Relaxed structures from a DFT study of interstitial Ar in SrTiO3 (Pm-3m)

They can include metastable forms and reference structures, such as a clean host or a free molecule. Learned potentials proposed many of the starting structures, and made any amorphous part.

A periodic cell (ArO36Sr12Ti12), relaxed in r2SCAN with forces of up to 0.35 eV/Å left:
61
Lattice="3.9067 7.8133 3.9067 3.9067 3.9067 -7.8133 -3.9067 7.8133 -3.9067" pbc="T T T"
Ti 1.92 9.737 -9.771
O -0.038 9.866 -9.574
O 2.058 5.893 -7.788
Sr 0.177 7.699 -7.804
Sr 3.926 7.786 -7.786
O 2.012 9.792 -7.771
Sr 3.839 15.561 -7.76
Sr 3.887 11.671 -7.746
Sr 0.263 11.817 -7.74
O 2.068 13.553 -7.748
Ti -1.93 10.024 -6.214
O 2.131 15.544 -5.961
O 2.067 7.803 -5.861
O -0.032 9.627 -5.858
Ti 1.9 5.818 -5.76
Ti 1.953 9.719 -5.843
O 3.929 9.853 -5.815
Ti 5.9 13.629 -5.793
Ti 1.983 13.693 -5.838
O 5.761 15.605 -5.792
O 3.892 5.694 -5.746
O -0.082 6.077 -5.75
O 5.74 7.775 -5.728
Ti 5.85 9.692 -5.739
O 1.861 11.662 -5.729
O 3.966 13.49 -5.75
Ar -2.217 7.823 -5.248
Sr 3.892 11.599 -3.952
O 2.008 3.105 -3.931
O 1.943 5.917 -3.853
Sr -0.015 11.625 -3.898
Sr 0.174 7.8 -3.774
Sr 3.969 7.798 -3.842
O 2.007 9.63 -3.842
O 5.854 9.73 -3.845
O -1.972 9.907 -3.834
O 1.976 13.651 -3.821
O 1.938 16.504 -3.721
Sr 7.466 11.615 -3.564
O 0.073 2.144 -2.052
O 5.545 11.798 -2.128
O -0.003 5.747 -1.955
O -1.852 7.775 -2.043
Ti -1.974 9.742 -2.027
O 0.034 9.844 -1.956
O 2.197 11.589 -2.008
Ti 1.943 13.341 -1.993
O 0.038 13.434 -1.965
Ti 1.94 5.815 -1.881
O 3.939 5.979 -1.924
Ti 1.936 9.648 -1.878
O 1.839 7.781 -1.834
O 3.939 9.538 -1.754
O 2.153 4.002 -1.727
Ti 5.816 9.693 -1.537
Sr 3.72 7.658 0.03
O 1.887 9.761 0.046
Sr 3.723 11.778 0.039
O 1.836 13.467 0.043
O 1.914 5.863 0.07
O 2.158 7.785 2.055

A periodic cell (ArO36Sr12Ti12, charge +2), relaxed in r2SCAN with forces of up to 0.35 eV/Å left:
61
Lattice="3.9067 7.8133 3.9067 3.9067 3.9067 -7.8133 -3.9067 7.8133 -3.9067" pbc="T T T"
Ti 1.906 9.8 -9.706
O 1.904 11.771 -9.59
Ti 1.999 13.691 -9.384
O 2.166 5.954 -7.789
Sr 3.75 8.037 -7.836
O 1.885 9.708 -7.804
Sr -0.017 11.729 -7.797
Sr 3.931 11.681 -7.738
Sr 3.999 15.63 -7.72
O 2.15 13.846 -7.641
O 0.051 9.749 -6.215
Ti -2.067 9.753 -6.146
O 3.88 9.766 -5.923
O 1.934 11.722 -5.897
O 3.856 17.536 -5.912
Ti 2.022 5.815 -5.836
Ti 2.039 9.746 -5.77
Ti 5.848 13.644 -5.812
O 1.936 7.818 -5.743
O 5.818 11.686 -5.75
Ti 1.949 13.619 -5.688
O 3.905 13.664 -5.64
O 1.893 15.624 -5.635
O 3.881 5.868 -5.479
O -0.535 9.691 -4.881
O 1.966 2.216 -4.004
O 1.816 5.722 -3.857
O -1.95 6.015 -3.89
O 5.724 9.596 -3.892
O 2.006 9.851 -3.889
Sr 7.535 11.351 -3.913
Sr 3.96 15.551 -3.892
Sr 0.091 7.634 -3.771
Sr 3.834 7.803 -3.805
Ar -2.691 9.603 -3.81
Sr 3.887 11.694 -3.835
Sr 0.03 11.795 -3.764
O 1.854 13.544 -3.842
O 1.872 15.647 -2.155
O -0.09 9.764 -2.055
O 5.817 11.727 -2.1
O 3.883 5.823 -1.995
O 1.924 7.798 -1.989
Ti 5.789 9.671 -1.966
O 3.878 13.692 -2.001
Ti 1.945 5.784 -1.945
O -0.048 5.88 -1.861
Ti 1.916 9.754 -1.888
O -0.062 13.611 -1.865
Ti 1.993 13.705 -1.892
O 1.859 3.86 -1.811
O 3.84 9.749 -1.848
O 1.921 11.72 -1.819
O 1.962 5.905 0.03
Sr 3.796 7.74 -0.002
O 1.738 9.676 0.017
Sr 3.839 11.747 -0.016
O 3.857 9.747 1.666
O 1.873 3.841 1.838
Ti 1.943 5.77 1.935
O 1.942 11.724 1.898

A periodic cell (ArO36Sr12Ti12, charge +1, atomic moments summing to 0.9 μB), relaxed in r2SCAN with forces of up to 0.13 eV/Å left:
61
Lattice="3.9067 7.8133 3.9067 3.9067 3.9067 -7.8133 -3.9067 7.8133 -3.9067" pbc="T T T"
Ti 1.91 9.736 -9.777
O -0.027 9.857 -9.615
O 2.025 5.877 -7.775
Sr 0.179 7.711 -7.816
Sr 3.882 7.803 -7.755
O 1.988 9.805 -7.759
Sr 0.214 11.808 -7.756
O 2.044 13.54 -7.758
Sr 3.844 15.549 -7.755
Sr 3.879 11.677 -7.746
Ti -1.93 10.062 -6.009
O 2.12 15.563 -5.976
O 3.9 5.712 -5.76
Ti 1.892 5.821 -5.769
O -0.068 6.059 -5.755
O 2.06 7.801 -5.841
O -0.035 9.617 -5.817
Ti 1.951 9.727 -5.833
Ti 5.854 9.701 -5.75
O 3.93 9.85 -5.812
O 3.958 13.505 -5.765
Ti 5.878 13.63 -5.796
Ti 1.963 13.682 -5.844
O 5.774 15.607 -5.787
O 5.755 7.779 -5.731
O 1.852 11.683 -5.717
Ar -2.212 7.806 -5.297
Sr 3.917 11.613 -3.954
O 1.993 2.9 -3.932
Sr 3.957 7.781 -3.869
O -1.963 9.92 -3.862
Sr 0.002 11.654 -3.873
O 1.942 5.87 -3.844
Sr 0.162 7.798 -3.774
O 2 9.629 -3.84
O 5.856 9.745 -3.827
O 1.974 13.724 -3.814
O 1.944 16.611 -3.73
Sr 7.481 11.648 -3.574
O 5.587 11.775 -2.08
O 0.081 2.148 -1.989
O -1.848 7.779 -2.048
Ti -1.98 9.741 -2.015
O 2.199 11.581 -2.029
Ti 1.955 13.329 -1.988
O 0.007 5.734 -1.932
Ti 1.925 5.851 -1.882
O 3.939 5.99 -1.919
Ti 1.928 9.649 -1.893
O 0.028 9.845 -1.944
O 0.045 13.431 -1.942
O 2.193 4.004 -1.76
O 1.835 7.77 -1.835
O 3.931 9.528 -1.799
Ti 5.805 9.67 -1.715
Sr 3.72 7.675 0.017
O 1.925 9.764 0.047
Sr 3.743 11.746 0.045
O 1.874 13.463 0.033
O 1.932 5.84 0.079
O 2.161 7.788 2.046

A periodic cell (ArO78Sr26Ti26), relaxed in r2SCAN:
131
Lattice="11.72 3.9067 0 0 11.72 -3.9067 3.9067 0 11.72" pbc="T T T"
O 2.043 11.691 -2.099
O 3.924 9.667 -1.993
Ti 1.958 9.758 -2.002
O 7.815 13.567 -1.997
Ti 5.884 9.752 -1.916
Ti 9.751 9.759 -1.941
O 7.828 9.87 -1.913
O 5.803 11.692 -1.936
O 9.858 11.717 -1.939
Ti 9.729 13.634 -1.906
O 11.711 13.761 -1.886
O 1.861 7.83 -1.845
Sr 11.766 7.801 -0.059
O 1.935 2.096 0.038
Sr 3.925 3.886 0.011
Sr 7.771 3.886 0.036
O 1.958 5.917 0.036
O 5.838 5.865 -0.01
O 9.879 5.852 0.002
Sr 3.903 7.818 -0.002
Sr 7.82 7.809 0.006
O 5.844 9.67 -0.018
O 2.01 9.837 -0.002
O 9.796 9.764 0.002
Sr 3.94 11.739 0.032
Sr 7.792 11.729 0.035
Sr 11.725 11.706 -0.006
O 9.686 13.658 0.018
Sr 11.446 3.868 0.252
Ti 1.951 1.934 1.833
O 5.943 11.657 1.766
Ti 1.951 5.834 1.902
O 7.83 5.953 1.886
O 5.773 7.802 1.932
O 9.879 7.801 1.941
Ti 1.943 9.733 1.907
O 7.833 9.656 1.937
Ti 9.79 9.75 1.934
O 11.729 13.557 1.883
O 3.92 2.009 1.954
O 1.862 3.916 2.032
O 5.963 3.898 1.956
O 9.656 3.898 1.978
O 11.725 5.732 2.044
O 3.911 5.759 1.974
Ti 5.849 5.885 1.979
Ti 9.756 5.87 1.965
O 2.048 7.825 1.955
O 3.908 9.83 1.986
Ti 5.865 9.803 1.955
O 11.725 9.854 1.969
O 9.698 11.707 1.962
Ti 9.775 13.669 1.979
Ti 5.861 1.969 2.077
Sr 3.872 7.765 3.841
Sr 7.855 7.769 3.83
Sr 3.728 11.63 3.834
O 2.036 1.874 3.937
O 5.891 1.895 3.903
Sr 3.858 3.86 3.866
Sr 7.803 3.87 3.933
Sr 11.737 3.896 3.931
O 5.907 5.929 3.87
O 9.716 5.877 3.905
Sr 11.736 7.801 3.873
O 5.904 9.749 3.928
O 9.762 9.718 3.907
O 13.672 9.824 3.917
Sr 7.979 11.631 3.871
Sr 11.734 11.719 3.889
O 13.628 13.645 3.926
O 9.875 13.677 3.902
O 5.856 12.684 3.983
O 5.747 3.905 5.481
O 9.907 3.893 5.849
Ti 5.853 5.682 5.84
Ti 13.664 5.842 5.808
Ti 9.776 5.867 5.844
O 11.722 5.968 5.783
O 6.092 7.675 5.761
O 13.74 7.817 5.823
Ti 5.886 9.404 5.81
O 3.959 9.575 5.817
O 11.701 9.653 5.836
Ti 13.648 9.778 5.81
O 9.857 11.718 5.837
O 13.576 3.902 5.918
O 7.835 5.674 5.897
O 3.912 5.955 5.867
O 9.625 7.809 5.87
Ti 9.766 9.75 5.864
O 7.778 9.91 5.903
O 13.551 11.72 5.894
Ti 9.759 13.671 5.895
Ti 13.662 13.65 5.865
O 11.742 13.792 5.911
O 3.932 1.876 5.987
O 7.806 2.033 5.986
Ti 5.857 1.951 6.166
Ar 5.723 11.759 6.363
O 5.875 3.208 7.701
Sr 11.741 3.903 7.828
Sr 3.644 4.002 7.767
Sr 8.095 4.01 7.817
O 5.855 5.939 7.797
O 9.869 5.861 7.804
O 13.589 5.871 7.832
Sr 3.85 7.778 7.841
Sr 7.869 7.793 7.832
Sr 11.71 7.804 7.795
O 5.827 9.529 7.801
O 9.801 9.773 7.807
O 13.622 9.78 7.815
Sr 11.721 11.714 7.83
O 9.732 13.644 7.784
O 13.715 13.665 7.833
Sr 8.038 11.714 7.953
Ti 5.877 2.304 9.317
O 7.781 1.908 9.642
O 3.981 2.149 9.617
O 3.909 5.789 9.743
Ti 5.873 5.913 9.707
O 7.857 6.02 9.719
O 9.936 7.804 9.727
O 9.705 3.91 9.778
O 13.871 3.9 9.788
O 11.767 5.728 9.849
Ti 13.693 5.846 9.753
Ti 9.801 5.88 9.807
O 13.583 7.814 9.779
O 6.035 4.061 9.982

A periodic cell (ArO78Sr26Ti26, charge +2), relaxed in r2SCAN:
131
Lattice="11.72 3.9067 0 0 11.72 -3.9067 3.9067 0 11.72" pbc="T T T"
O 1.973 7.816 -2.056
O 7.796 9.741 -2.005
Ti 9.742 9.761 -1.966
O 5.851 11.717 -2.007
O 11.695 13.616 -1.992
O 5.844 7.804 -1.881
Ti 1.933 9.741 -1.929
Ti 5.862 9.729 -1.911
O 3.892 9.764 -1.888
O 11.7 9.826 -1.884
O 9.694 11.715 -1.866
Ti 9.7 13.619 -1.884
O 1.943 11.759 -1.782
O 7.771 13.684 -1.822
O 5.994 2.018 -0.003
Sr 7.814 3.908 0.04
O 5.77 5.819 0.014
O 1.993 5.938 0.01
O 10.03 5.9 0.025
Sr 3.902 7.804 0.014
Sr 7.811 7.815 0.032
Sr 11.582 8.104 0.012
O 1.893 9.666 0.007
O 9.68 9.733 0.015
O 5.91 9.83 0.011
Sr 7.797 11.687 0.015
Sr 11.697 11.735 0.013
O 9.832 13.717 0.006
Ar 1.234 1.818 0.055
Sr 3.945 4.056 0.091
Sr 3.92 11.631 0.054
O 3.847 1.951 1.786
O 7.824 5.862 1.834
O 7.796 13.673 1.821
Ti 5.827 1.942 1.924
O 1.914 3.863 1.856
O 9.76 3.895 1.907
O 5.847 7.818 1.877
O 3.897 9.763 1.903
O 11.701 9.797 1.919
O 1.937 11.72 1.891
O 9.73 11.718 1.913
O 5.838 3.912 2.031
Ti 1.96 5.852 1.975
O 3.89 5.855 2.04
Ti 5.915 5.875 1.962
Ti 9.847 5.85 2.002
O 9.779 7.813 2.002
Ti 1.924 9.739 1.96
Ti 5.845 9.742 1.982
O 7.797 9.752 2.026
Ti 9.741 9.774 1.979
O 5.851 11.728 2.027
Ti 9.73 13.664 1.984
O 11.716 13.655 1.991
O 1.95 7.799 2.058
Ti 2.012 1.964 2.328
O 11.727 5.856 2.348
O 5.661 1.875 3.881
Sr 7.819 3.919 3.901
Sr 3.973 4.001 3.939
O 9.578 5.818 3.929
O 5.946 5.982 3.908
Sr 3.922 7.792 3.909
Sr 7.832 7.81 3.927
O 13.599 9.646 3.92
O 5.794 9.671 3.915
O 9.792 9.826 3.927
Sr 3.868 11.639 3.887
Sr 7.832 11.648 3.868
Sr 11.716 11.688 3.883
O 9.756 13.617 3.886
O 13.718 13.739 3.905
Sr 11.674 3.832 3.961
Sr 11.684 7.863 3.962
O 2.217 2.112 4.055
O 5.855 3.934 5.702
O 11.714 5.861 5.71
O 5.83 11.763 5.661
O 11.727 13.652 5.745
Ti 5.831 1.944 5.762
O 3.896 5.875 5.806
O 9.762 7.818 5.821
O 7.793 9.779 5.837
O 13.649 11.704 5.767
Ti 13.684 13.599 5.832
O 9.756 3.91 5.912
Ti 5.888 5.863 5.869
Ti 9.794 5.864 5.85
O 3.881 9.735 5.916
Ti 13.675 9.734 5.863
Ti 5.878 9.764 5.872
Ti 9.78 9.763 5.892
O 11.704 9.782 5.927
Ti 9.893 13.66 5.879
Ti 13.676 5.84 6.016
O 7.805 5.886 5.985
O 5.855 7.836 5.977
O 13.645 7.819 6.012
O 9.743 11.731 5.96
O 3.887 1.947 6.056
O 5.958 2.172 7.671
Sr 11.701 3.878 7.818
Sr 3.879 3.961 7.794
Sr 7.857 3.987 7.753
O 5.779 5.761 7.823
O 9.883 5.902 7.834
Sr 3.913 7.754 7.83
Sr 7.829 7.79 7.833
O 9.704 9.691 7.83
O 5.864 9.924 7.823
O 13.717 9.861 7.827
Sr 11.724 11.682 7.841
O 13.552 13.569 7.817
Sr 15.373 15.246 7.843
O 13.458 5.775 7.854
Sr 11.705 7.81 7.853
Sr 7.886 11.541 7.919
O 3.892 1.949 9.434
Ti 5.791 1.963 9.434
O 7.899 1.97 9.361
O 9.791 3.899 9.743
O 7.809 5.832 9.705
O 13.693 7.818 9.739
Ti 5.868 5.837 9.768
Ti 9.789 5.841 9.787
Ti 13.687 5.829 9.835
O 5.786 3.887 9.861
O 13.66 3.892 9.858
O 11.741 5.879 9.95
O 7.353 1.924 10.703

A periodic cell (ArO78Sr26Ti26, charge +1, atomic moments summing to 0.9 μB), relaxed in r2SCAN:
131
Lattice="11.72 3.9067 0 0 11.72 -3.9067 3.9067 0 11.72" pbc="T T T"
O 2.044 11.701 -2.114
O 3.919 9.662 -1.975
Ti 1.953 9.789 -2.001
O 7.815 13.565 -1.967
O 1.842 7.826 -1.879
Ti 5.88 9.749 -1.911
Ti 9.746 9.754 -1.937
O 7.828 9.878 -1.912
O 5.791 11.696 -1.919
O 9.871 11.713 -1.937
Ti 9.73 13.633 -1.898
O 11.714 13.77 -1.895
O 1.95 2.1 0.004
Sr 7.777 3.894 0.042
O 9.839 5.849 0.014
O 1.951 5.92 0.036
O 5.854 5.887 0.004
Sr 3.907 7.827 0.017
Sr 7.817 7.804 0.016
Sr 11.719 7.828 -0.005
O 5.851 9.667 -0.004
O 1.991 9.828 -0.007
O 9.791 9.767 0.011
Sr 3.926 11.726 0.02
Sr 7.801 11.716 0.032
Sr 11.71 11.722 0.01
O 9.709 13.651 0.027
Sr 3.962 3.919 0.059
Sr 11.442 3.885 0.253
Ti 1.952 1.952 1.846
O 5.936 11.672 1.771
Ti 1.943 5.85 1.92
O 7.825 5.954 1.921
Ti 1.934 9.74 1.917
O 11.725 13.56 1.912
O 3.918 2.013 1.955
O 1.87 3.914 2.019
O 5.958 3.898 1.952
O 9.658 3.9 1.993
O 11.73 5.747 2.016
O 3.911 5.771 1.972
Ti 5.851 5.88 1.997
Ti 9.747 5.874 1.979
O 2.043 7.825 1.957
O 5.776 7.816 1.98
O 9.867 7.806 1.951
O 7.826 9.669 1.957
O 3.905 9.837 1.979
Ti 5.861 9.784 1.966
Ti 9.78 9.76 1.95
O 11.724 9.847 1.974
O 9.7 11.709 1.976
Ti 9.772 13.676 1.987
Ti 5.864 1.961 2.065
Sr 7.864 7.767 3.845
Sr 3.713 11.641 3.822
O 2.014 1.877 3.918
O 5.884 1.914 3.919
Sr 3.863 3.869 3.88
Sr 7.809 3.874 3.937
Sr 11.724 3.903 3.937
O 5.89 5.892 3.882
O 9.741 5.878 3.915
Sr 3.859 7.763 3.855
Sr 11.732 7.804 3.887
O 9.762 9.724 3.917
O 5.888 9.805 3.949
O 13.674 9.816 3.921
Sr 7.984 11.646 3.888
Sr 11.733 11.721 3.905
O 13.639 13.648 3.928
O 9.836 13.684 3.917
O 5.848 12.779 3.98
O 5.746 3.892 5.559
Ti 13.656 5.846 5.807
O 11.724 5.965 5.81
O 6.097 7.66 5.767
O 13.751 7.811 5.823
Ti 5.888 9.389 5.826
O 3.954 9.541 5.833
O 11.703 9.645 5.849
Ti 13.648 9.773 5.826
O 9.867 11.718 5.848
O 3.927 1.861 5.947
O 9.901 3.892 5.857
O 13.574 3.901 5.91
Ti 5.85 5.683 5.857
O 7.838 5.672 5.891
Ti 9.767 5.864 5.862
O 3.913 5.958 5.876
O 9.627 7.807 5.884
Ti 9.768 9.748 5.874
O 7.778 9.902 5.904
O 13.54 11.716 5.9
Ti 9.777 13.671 5.909
Ti 13.673 13.65 5.871
O 11.739 13.804 5.905
Ti 5.853 1.916 6.043
O 7.805 2.026 5.961
Ar 5.672 11.724 6.311
O 5.871 3.001 7.755
Sr 11.734 3.905 7.832
Sr 3.671 3.976 7.779
Sr 8.051 3.998 7.832
O 5.864 5.842 7.809
O 9.847 5.851 7.816
O 13.628 5.864 7.835
Sr 3.838 7.78 7.847
Sr 7.877 7.797 7.846
Sr 11.714 7.798 7.802
O 5.839 9.531 7.802
O 9.792 9.777 7.818
O 13.634 9.767 7.822
Sr 11.723 11.71 7.839
O 9.752 13.64 7.807
O 13.7 13.671 7.838
Sr 8.023 11.72 7.935
Ti 5.893 2.334 9.582
O 7.775 1.859 9.713
O 3.985 2.169 9.699
Ti 5.859 5.96 9.744
O 7.851 6.041 9.743
O 9.94 7.806 9.727
O 9.675 3.91 9.801
O 13.888 3.897 9.793
O 11.762 5.715 9.831
O 3.919 5.761 9.757
Ti 13.682 5.847 9.767
Ti 9.787 5.878 9.815
O 13.569 7.812 9.786
O 6.09 4.063 9.989

A periodic cell (ArO36Sr12Ti12), relaxed in r2SCAN with forces of up to 0.14 eV/Å left:
61
Lattice="3.9067 7.8133 3.9067 3.9067 3.9067 -7.8133 -3.9067 7.8133 -3.9067" pbc="T T T"
Ti 1.951 9.855 -9.751
O 1.99 7.785 -9.702
Ar 1.938 15.7 -8.304
Sr 3.747 7.822 -7.842
O 1.962 9.8 -7.785
Sr -0.01 11.748 -7.84
O 1.923 13.35 -7.731
Ti 1.906 5.821 -5.877
O 1.864 7.803 -5.86
Ti -1.979 9.75 -5.907
O -0.019 9.796 -5.888
Ti 1.904 9.791 -5.882
Ti 1.94 13.678 -5.928
O 3.921 17.55 -5.853
O 3.912 5.942 -5.8
O 3.931 9.649 -5.778
O 2.007 11.673 -5.753
Ti 5.867 13.636 -5.831
O 3.919 13.689 -5.833
O 1.972 3.944 -5.652
O 1.958 15.625 -5.727
Sr -0.083 7.755 -3.958
O -1.922 9.441 -3.958
Sr 0.074 11.724 -3.979
O 1.919 1.991 -3.879
Sr 0.051 3.904 -3.904
O -1.876 5.864 -3.899
O 1.838 5.881 -3.863
O 1.85 9.753 -3.88
Sr 3.861 11.702 -3.926
O 1.88 13.6 -3.901
O 5.89 13.574 -3.88
Sr 3.865 15.638 -3.949
Sr 3.338 7.796 -3.832
O 5.847 10.209 -3.799
Ti -1.983 9.858 -2.145
O 1.929 15.578 -2.069
O 3.859 5.879 -1.971
O -1.955 7.799 -1.978
O 1.816 7.851 -1.952
O 3.881 9.719 -1.976
Ti 5.833 9.792 -2.002
Ti 1.938 13.672 -2.031
O 3.893 13.658 -2.017
O 0.003 1.915 -1.914
O 1.915 3.899 -1.871
O -0.018 5.838 -1.876
Ti 1.895 5.811 -1.919
Ti 1.896 9.775 -1.947
O 2.012 11.711 -1.929
O -0.047 13.566 -1.859
O -0.055 9.899 -1.843
Sr 3.911 7.847 -0.07
O 1.971 6.094 -0.02
Sr -0.035 7.88 -0.043
O 2.005 9.78 0.022
Sr 0.008 15.586 -0.039
Sr 0.531 11.742 0.104
O 1.92 3.836 1.076
Ti 1.928 5.901 1.825
O 1.934 7.807 1.884

A periodic cell (ArO36Sr12Ti12), relaxed in r2SCAN with forces of up to 0.22 eV/Å left:
61
Lattice="3.9067 7.8133 3.9067 3.9067 3.9067 -7.8133 -3.9067 7.8133 -3.9067" pbc="T T T"
Ti 1.949 9.703 -9.747
O 1.937 11.747 -9.677
Ti 1.954 13.711 -9.738
O 2.019 6.098 -7.756
O 1.926 9.72 -7.796
Sr -0.029 11.691 -7.839
Sr 3.776 11.699 -7.828
O 2.018 13.793 -7.776
Ti 1.913 5.822 -5.904
Ti 1.888 9.726 -5.883
Ti -1.983 9.77 -5.939
O -0.013 9.808 -5.884
O 1.911 11.73 -5.891
Ti 1.885 13.706 -5.887
O 3.907 17.587 -5.908
O 3.944 5.936 -5.788
O -1.867 7.813 -5.842
O 1.899 7.848 -5.768
O 3.936 9.772 -5.841
O 3.914 13.635 -5.731
O 2.036 3.957 -5.635
O 1.965 15.582 -5.59
Ar 5.774 11.438 -4.21
Sr -0.096 11.65 -3.984
O -1.851 5.908 -3.877
O 1.841 5.96 -3.87
Sr 0.021 7.828 -3.899
Sr 3.786 7.802 -3.924
O -1.895 9.768 -3.891
O 1.871 9.767 -3.888
O 1.735 13.633 -3.857
Sr 3.907 15.574 -3.897
Sr -3.439 7.894 -3.812
O 5.814 9.114 -3.778
Sr 3.291 11.771 -3.848
O 3.891 5.85 -2.065
O -1.839 11.717 -2.075
O -1.925 3.936 -1.971
O 1.896 3.9 -2.011
Ti 1.91 5.858 -1.993
Ti 5.835 9.664 -2.014
O 3.893 9.884 -1.989
O 3.871 13.59 -2.044
O 0.007 9.69 -1.896
Ti 1.901 9.743 -1.898
O 1.768 11.771 -1.947
Ti 1.87 13.701 -1.933
O 0.009 5.903 -1.845
O 1.998 7.837 -1.844
O -0.064 13.869 -1.74
Sr 3.915 11.736 -0.055
Sr -0.022 3.864 -0.035
O 2.066 5.693 -0.018
Sr 3.927 7.801 -0.019
O 5.824 9.74 0.023
O 1.987 10.027 -0.013
Sr 0.031 11.718 -0.005
O 1.899 7.904 1.274
Ti 1.93 5.792 1.827
Ti 1.924 9.697 1.865
O 3.898 9.67 2.022

A periodic cell (ArO36Sr12Ti12), relaxed in r2SCAN with forces of up to 0.40 eV/Å left:
61
Lattice="3.9067 7.8133 3.9067 3.9067 3.9067 -7.8133 -3.9067 7.8133 -3.9067" pbc="T T T"
Ti 1.894 9.767 -9.82
Sr -0.082 11.674 -7.92
O 1.973 6.007 -7.797
O -1.927 9.771 -7.824
O 1.857 9.807 -7.838
Sr 3.865 11.727 -7.818
O 1.893 13.514 -7.789
Sr 3.848 15.672 -7.83
O 4.023 9.724 -6.386
O -0.025 9.871 -6.067
Ti 1.807 9.79 -5.964
Ti 1.953 5.924 -5.876
O 3.923 5.866 -5.893
Ti -1.998 9.773 -5.922
O 0.028 13.547 -5.899
Ti 1.937 13.647 -5.887
O 3.914 13.798 -5.875
O 1.881 15.608 -5.94
O 3.908 17.544 -5.863
O 0.027 5.927 -5.844
O -1.914 7.844 -5.828
O 5.796 11.766 -5.799
O 2.001 7.887 -5.739
O 2.114 11.678 -5.707
Ar 3.419 9.782 -4.087
Sr 7.752 11.731 -3.952
Sr -0.08 11.826 -3.967
Sr 3.827 15.719 -3.991
O 1.966 5.801 -3.915
Sr 3.99 7.321 -3.886
Sr -0.083 7.71 -3.947
O -1.877 9.792 -3.909
O 5.968 9.784 -3.934
Sr 4.004 12.259 -3.896
O 1.98 13.785 -3.916
O 1.082 9.766 -3.806
O 2.056 7.847 -2.067
Ti 1.778 9.776 -2.074
O 1.982 11.731 -2.064
O -1.865 3.94 -1.972
O -1.982 7.803 -2.036
Ti -1.932 9.749 -2.033
Ti 5.763 9.797 -2.028
O 5.881 11.757 -2.019
O 0.027 13.726 -1.985
Ti 1.874 13.696 -1.984
O 1.857 3.918 -1.928
O 0.011 5.946 -1.912
Ti 1.898 5.858 -1.944
O -1.916 11.718 -1.927
O 3.948 9.827 -1.713
O -0.053 9.758 -1.632
Sr -0.036 3.879 -0.055
O 2.143 5.968 -0.062
Sr 3.886 7.86 -0.077
Sr 3.87 11.736 -0.071
O 1.949 9.781 0.003
O 1.938 13.63 -0.024
Ti 1.954 9.805 1.837
Ti 1.886 5.88 1.877
O 3.913 9.722 1.943

A periodic cell (ArO36Sr12Ti12, charge +2), relaxed in r2SCAN with forces of up to 0.35 eV/Å left:
61
Lattice="3.9067 7.8133 3.9067 3.9067 3.9067 -7.8133 -3.9067 7.8133 -3.9067" pbc="T T T"
Sr 0.04 11.795 -11.639
Ti 1.934 9.801 -9.698
Ti 1.954 13.753 -9.743
O -0.013 9.863 -9.561
O 1.873 5.964 -7.753
Sr -0.041 11.829 -7.837
O 1.879 13.707 -7.783
O 2.1 9.771 -7.746
O -0.167 9.896 -6.158
O 3.942 5.77 -5.929
Ti -2.064 9.8 -5.864
Ti 1.581 9.831 -5.884
O 1.772 11.731 -5.859
O 3.923 13.557 -5.929
Ti 5.842 13.668 -5.851
O 2.011 15.667 -5.866
O 5.786 15.659 -5.863
O 1.936 3.981 -5.837
Ti 2.032 5.89 -5.795
O 1.261 7.765 -5.826
O -1.976 7.855 -5.838
O 5.754 7.903 -5.837
O 2.689 8.052 -5.791
Ti 1.952 13.663 -5.796
O -0.024 5.776 -5.628
Ar 3.93 10.21 -5.556
O 1.669 9.779 -3.962
Sr 3.835 15.666 -4.032
O 2.103 5.96 -3.881
O -1.85 9.821 -3.908
O 6.129 9.805 -3.922
Sr -0.02 11.734 -3.914
O 2.136 13.731 -3.899
Sr -0.023 3.931 -3.847
Sr 3.996 7.732 -3.706
Sr -0.071 7.826 -3.733
Sr 3.955 12.014 -3.613
O 3.904 9.792 -2.197
O 0.133 13.589 -2.185
O -0.019 5.866 -2.036
Ti 1.968 9.839 -1.992
O 1.977 11.735 -1.954
O 1.938 3.975 -1.948
Ti 1.937 5.906 -1.898
O -1.903 7.844 -1.905
O 1.908 7.865 -1.934
Ti 5.874 9.803 -1.95
Ti 2.062 13.751 -1.855
O -0.021 2.061 -1.828
O 3.906 5.96 -1.787
O -0.022 9.865 -1.841
Sr 0.041 3.919 -0.103
Sr 0.008 7.962 -0.126
Sr 3.908 7.882 -0.022
O 2.061 9.794 0.003
O 5.616 9.797 -0.028
O 1.778 13.726 0.031
O 1.806 5.921 0.065
Sr 0.053 11.697 0.051
Ti 2.321 5.883 1.961
O 2.172 7.838 1.992

A periodic cell (ArO36Sr12Ti12, charge +2), relaxed in HSE06 with forces of up to 0.23 eV/Å left:
61
Lattice="3.9067 7.8133 3.9067 3.9067 3.9067 -7.8133 -3.9067 7.8133 -3.9067" pbc="T T T"
Ti 1.908 9.81 -9.694
O 1.906 11.779 -9.598
Ti 2.022 13.684 -9.357
Sr 3.728 8.047 -7.853
O 2.149 5.938 -7.786
O 1.902 9.727 -7.821
Sr -0.028 11.715 -7.803
Sr 3.952 11.67 -7.734
O 2.137 13.813 -7.636
Ti -2.084 9.746 -6.174
O 0.048 9.759 -6.204
O 5.785 7.747 -5.931
O 3.875 9.758 -5.913
O 1.946 11.725 -5.871
O 3.861 17.547 -5.913
Ti 2.049 5.811 -5.831
O 1.935 7.828 -5.766
Ti 2.051 9.736 -5.763
O 5.82 11.697 -5.768
Ti 5.839 13.644 -5.802
Ti 1.946 13.596 -5.673
O 3.909 13.671 -5.655
O 1.891 15.629 -5.676
O 3.878 5.868 -5.484
O -0.556 9.7 -4.929
O 1.95 2.166 -4.015
O -1.958 6.004 -3.899
O 5.727 9.625 -3.89
O 1.991 9.829 -3.9
Sr 7.524 11.347 -3.918
Sr 3.964 15.551 -3.892
O 1.82 5.76 -3.847
Sr 0.097 7.651 -3.762
Sr 3.83 7.796 -3.802
Ar -2.698 9.622 -3.819
Sr 3.897 11.692 -3.826
Sr 0.042 11.778 -3.755
O 1.853 13.565 -3.847
O 5.825 11.749 -2.071
O 1.858 15.651 -2.149
Ti 1.942 5.769 -1.95
O 3.876 5.823 -1.973
O 1.926 7.803 -1.966
Ti 5.793 9.653 -1.985
O -0.089 9.764 -2.019
O 3.865 13.698 -1.989
O 1.856 3.868 -1.857
O -0.051 5.882 -1.878
Ti 1.934 9.749 -1.875
O 3.842 9.751 -1.872
O -0.076 13.616 -1.876
Ti 2.009 13.709 -1.876
O 1.919 11.72 -1.839
O 1.946 5.876 0.037
Sr 3.788 7.734 0.001
O 1.762 9.695 0.015
Sr 3.841 11.748 -0.014
Sr 0.098 11.726 0.098
O 3.86 9.751 1.688
Ti 1.957 5.761 1.926
O 1.935 11.731 1.909
